First-principles data

1. Na2HgO2 (I4/mmm, tetragonal): GGA-PBEsol volume per atom 15.4 Å3/atom; vs observed: volume = 15.49 Å³/atom (diffraction)
2. RbKTe (F-43m): rSCAN volume per atom 48.9 Å3/atom
3. KAs4O6I (P6/mmm, hexagonal): LDA volume per atom 17.4 Å3/atom; vs observed: volume = 18.45 Å³/atom (diffraction)
4. InN: PBE+D4 volume per atom 15.7 Å3/atom; vs observed: volume = 15.39 Å³/atom (diffraction)
5. ScAl2N3 (P3m1, trigonal): r²SCAN volume per atom 11.7 Å3/atom
6. TaAl2 (P6/mmm, hexagonal): GGA-PBEsol volume per atom 16.0 Å3/atom
7. B3 AlP: PET-OMat-S (machine-learned potential) volume per atom 20.9 Å3/atom
8. LiCo2Ge (Fm-3m, cubic): LDA volume per atom 10.3 Å3/atom; vs observed: volume = 11.41 Å³/atom (diffraction)
9. breithauptite (NiSb) (P63/mmc): GGA-PBE volume per atom 17.6 Å3/atom; vs observed: volume = 17.22 Å³/atom (diffraction)
10. ZnTe, -2.4% (001) biaxial strain: PET-MAD-S 1.6+D3(BJ) (machine-learned potential) volume per atom 27.4 Å3/atom; vs observed: unstrained ZnTe (F-43m): volume = 28.22 Å³/atom (diffraction)
11. B2 ScCu (Pm-3m): PET-OMAD-S (machine-learned potential) volume per atom 16.5 Å3/atom; vs observed: volume = 17.26 Å³/atom (diffraction)
12. ZnO (F-43m, cubic), +0.75% (001) biaxial strain: SCAN volume per atom 11.9 Å3/atom; vs observed: unstrained ZnO (P63mc): volume = 11.90 Å³/atom (293 K, diffraction)
13. CaPbF6 (Fm-3m): PET-MAD-S 1.6 (machine-learned potential) volume per atom 20.1 Å3/atom
14. beta-tin Si (I4_1/amd, tetragonal): GGA-PBEsol volume per atom 15.0 Å3/atom; vs observed: Si (Fd-3m): volume = 20.02 Å³/atom (298 K, diffraction)
15. beta-NaN3: PET-OMAD-S (machine-learned potential) volume per atom 14.6 Å3/atom
16. bcc K: PBEsol+SOC volume per atom 70.8 Å3/atom; vs observed: volume = 72.23 Å³/atom (78 K, diffraction)